Computed values

corundum-type In2O3 in R-3c / r2SCAN / pressure dependence ∂ν_i/∂P of the highest-frequency vibration: 5.4 cm-1/GPa / γ_i of the highest-frequency mode: 1.54 / minimum Grüneisen coefficient of vibrational modes with wavenumbers of at least 50 cm-1: 0.65 / bulk modulus B: 174 GPa [observed: bulk modulus = 176 GPa (powder, room-temperature X-ray diffraction in a diamond anvil cell)]
CdGeAsP in I212121 / r2SCAN / pressure dependence ∂ν_i/∂P of the highest-frequency vibration: 8.4 cm-1/GPa / γ_i of the highest-frequency mode: 1.59 / minimum Grüneisen coefficient of vibrational modes with wavenumbers of at least 50 cm-1: -1.7 / bulk modulus B: 67 GPa